{"compound": "rubidium thorium oxide Rb2ThO3", "space_group": "C2/m", "method": "r2SCAN+rVV10", "density [g/cm³]": 6.27, "energy above competing phases [meV/atom]": -70, "cohesive energy [eV/atom]": 5.55, "lab value": "Rb2ThO3 (rhombohedral): density = 6.24 g/cm³ (X-ray density, X-ray diffraction)"}
{"compound": "eta-carbide-type Zr3Zn3O", "method": "r²SCAN", "density [g/cm³]": 7.32, "energy above competing phases [meV/atom]": 14, "cohesive energy [eV/atom]": 4.54, "states at Fermi level [per eV per atom]": 0.60}
{"compound": "bastnäsite lanthanum carbonate fluoride", "method": "r²SCAN", "density [g/cm³]": 4.94, "energy above competing phases [meV/atom]": -40, "cohesive energy [eV/atom]": 6.44}
{"compound": "intermetallic V7Ir", "space_group": "I4/mmm", "method": "r²SCAN", "density [g/cm³]": 8.63, "energy above competing phases [meV/atom]": -9, "cohesive energy [eV/atom]": 5.29, "states at Fermi level [per eV per atom]": 0.89}
{"compound": "niobium arsenide Nb3As", "space_group": "Pm-3n", "method": "r²SCAN", "density [g/cm³]": 8.72, "cohesive energy [eV/atom]": 5.95, "states at Fermi level [per eV per atom]": 0.358}
{"compound": "Al2 Na1 Ni2 O12 Sb1 Si2", "space_group": "P-1", "method": "r2SCAN+U", "density [g/cm³]": 3.99, "energy above competing phases [meV/atom]": 20}
{"compound": "CdIn30TcSe40S8", "space_group": "P1", "method": "r2SCAN+rVV10", "density [g/cm³]": 5.88}
{"compound": "nickel silicide Ni2Si3", "space_group": "P63/mmc", "method": "r²SCAN", "density [g/cm³]": 5.22, "energy above competing phases [meV/atom]": 15, "cohesive energy [eV/atom]": 5.05, "states at Fermi level [per eV per atom]": 0.27}
{"compound": "rubidium zirconium sulfide Rb2Zr2S3", "space_group": "R-3m", "method": "rev-vdW-DF2", "density [g/cm³]": 4.00, "energy above competing phases [meV/atom]": 141, "states at Fermi level [per eV per atom]": 0.36}
{"compound": "intermetallic Mo2Pd", "space_group": "C2/m", "method": "r²SCAN", "density [g/cm³]": 10.72, "energy above competing phases [meV/atom]": 34, "cohesive energy [eV/atom]": 5.13, "states at Fermi level [per eV per atom]": 0.66}
{"compound": "Y2FeOs3Si4", "space_group": "P-4m2", "method": "r²SCAN", "density [g/cm³]": 9.30, "energy above competing phases [meV/atom]": 18, "cohesive energy [eV/atom]": 6.31, "states at Fermi level [per eV per atom]": 0.51}
{"compound": "BP", "space_group": "P63mc", "method": "r²SCAN", "density [g/cm³]": 2.97, "energy above competing phases [meV/atom]": -291, "cohesive energy [eV/atom]": 5.27, "lab value": "BP (F-43m): cohesive energy = 5.14 eV per atom (with the zero-point energy taken out); BP (cubic, F-43m): density = 2.97 g/cm³"}